First-principles data

With WC, we obtain for Zr3Nb5Pd2 in Amm2 (remark: doubtful: it includes the strain energy of another functional's geometry) an E_mix (ref. Nb4Pd and Zr4Pd, both Fmmm) of 74.22 meV/atom.
With GGA-PBEsol, we obtain for ordered Ga0.8In0.2Sb in Imm2 a K_0 of 49 GPa.
With PET-OMat-S (machine-learned potential), we obtain for Cs2SeCl4Br2 in I4/mmm (-3% biaxial strain in the (001) plane) an energy relative to the unstrained structure of 3.460 meV/atom and a mean in-plane normal stress in the tension-positive convention of -0.574 GPa.
With HSE06 hybrid DFT, we obtain for PdAuNiSn2 in P3m1 (remark: without LO-TO splitting) a maximum zone-center phonon frequency (no LO-TO splitting) of 209 cm-1.
With r2SCAN meta-GGA, we obtain for Ti3Ga in Pm-3n a K_0 of 124 GPa.
With HISS+SOC, we obtain for LaYCu2 in P4/mmm a DOS within ~0.2 eV of E_F of 0.553 states/eV per atom.
With GGA-PBEsol, we obtain for Mg2SiO4 in P-3m1 (ε_biax = +3% in the (0001) plane, all other strains zero) (remark: without LO-TO splitting) a maximum zone-center phonon frequency (no LO-TO splitting) of 931 cm-1. Experimentally, unstrained Mg2SiO4 (Fd-3m) has a highest zone-centre phonon of 834 cm⁻¹ (Raman).
Calculations on In2GaPBi2 in P3m1 with GGA-PBEsol yield an E_form of 0.03 eV/atom.
Calculations on AsBi2P3 in Cm with r²SCAN+D3(BJ) yield a ρ of 6.285 g/cc, a ⟨d_NN⟩ of 2.467 angstrom, a lattice parameter a of 11.63 angstrom, a length of lattice vector b of 3.754 angstrom, a cell parameter along the c axis of 8.272 angstrom and a β (conventional cell) of 121.0 °.
With GGA-PBEsol, we obtain for Ba2SrNAs in P4/mmm a frequency of the lowest Γ-point optical mode (negative values denote imaginary frequencies) of -99.58 cm-1.
Calculations on NiAs-type TiSe in P6_3/mmc (under biaxial strain of -2% in the (11-20) plane) with rVV10 (remark: doubtful) yield an average Fermi velocity of 2.218 10⁵ m/s.
With HSE06 hybrid DFT, we obtain for In3SbP3As in Amm2 (remark: without LO-TO splitting) a maximum zone-center phonon frequency (no LO-TO splitting) of 358 cm-1.